First-principles data

[r²SCAN] LuOH [No. 216]: harmonic average of the effective mass of holes over crystal directions = 1.615 m0, shear modulus (VRH average) = 79.68 GPa, Young's modulus (Voigt–Reuss–Hill average) = 202.2 GPa, elastic stiffness c11 = 278.7 GPa, elastic stiffness c12 = 79.62 GPa
[GGA-PBEsol] Ni3In2Bi [No. 191], +1.5% biaxial strain in the (0001) plane: volume per atom = 17.6 Å³/atom
[B3PW91] cadmium aluminate [No. 111]: calculated band-gap energy = 4.34 eV
[r²SCAN] AuIn2 [No. 62]: volume per atom = 22.5 Å³/atom; vs expt.: AuIn2 (Fm-3m): volume = 22.91 Å³/atom (diffraction)